Computed values

[r2SCAN+D3(BJ)] C6H14Te5 [C2, no. 5], at 3 GPa (remark: doubtful): mean electron effective mass = 0.69 electron masses
[rev-vdW-DF2] BiRuO3 [Pm-3m, no. 221]: net magnetic moment = 0.18 μB per atom
[r2SCAN+D3(BJ)] WRu6Ti5 [Cmmm]: density of states within about 0.4 eV of the Fermi level = 0.644 states/eV per atom
[DFT-PBEsol] LaY5IrSe2 [Amm2, no. 38]: density = 7.088 g/cm³, mean distance to the nearest neighbour = 2.926 Å, lattice constant a = 3.857 Å, lattice constant b = 14.34 Å, lattice constant c = 7.911 Å, mean distance from the Y site to its first shell of neighbours = 2.978 Å
[HLE17] W3NbS2Se4Te2 [P3m1, no. 156]: density of states within about 0.4 eV of the Fermi level = 0.337 states/eV per atom
[MACE-MPA-0 (machine-learned potential)] CoWAs2 [P6_3/mmc, no. 194]: elastic constant C44 = 119.9 GPa, Poisson's ratio (Hill average) = 0.314, longitudinal speed of sound in a polycrystal = 4.943 km/s, transverse speed of sound in a polycrystal = 2.572 km/s, elastic Debye temperature = 347.3 K
[HSE12] W5Se8Te2 [P3m1]: calculated band gap = 0.00 eV
[DFT-r2SCAN] brannerite-type ZnV2O6 [C2/m], +1.5% biaxial strain in the (010) plane: lattice constant a = 9.400 Å, lattice constant b = 3.457 Å, lattice constant c = 6.673 Å, density = 4.349 g/cm³, mean distance to the nearest neighbour = 1.746 Å, shortest distance from O to its first shell of neighbours = 1.674 Å [expt.: ZnV2O6 (C2/m): a = 9.245, b = 3.528, c = 6.573 Å (powder XRD, on the paper's own axes); unstrained ZnV2O6 (C2): density 4.38 g/cm³ (single crystal, X-ray density)]
[DFT-r2SCAN] AlB5N6 [P3m1], -3.6% biaxial strain in the (10-10) plane, other dimensions held: energy relative to the unstrained cell = 55.51 meV/atom, mean in-plane stress, positive in tension = -39.58 GPa
[DFT-r2SCAN] Sr2TeSeV4O16 [C2/m, no. 12], ε = +1.5% along [100], all other strain components zero: mean distance to the nearest neighbour = 1.806 Å, shortest distance from O to its first shell of neighbours = 1.647 Å, longest distance from O to its first shell of neighbours = 1.765 Å
[MGGAC] CdVF6 [Fm-3m, no. 225], ferromagnetic: net magnetic moment = 0.12 μB per atom
[DFT-r2SCAN] Hf2Ir3Ni3 [Pmmm, no. 47], biaxially strained by -0.75% in the (010) plane: longest distance from Ir to its first shell of neighbours = 2.730 Å, strain normal to the (010) plane = 0.722 %
[SCAN] CdAuP [P63/mmc]: volume = 19.5 Å³ per atom
[MACE-MPA-0 (machine-learned potential)] Co3Pt2Fe3 [R-3m, no. 166]: formation energy = 0.00 eV per atom
[DFT-PBEsol] TiCuGa2 [Cmcm, no. 63]: elastic Debye temperature = 367.1 K
[SevenNet-0 (machine-learned potential)] WRu5Si4 [P4/mmm, no. 123]: formation energy = -0.47 eV per atom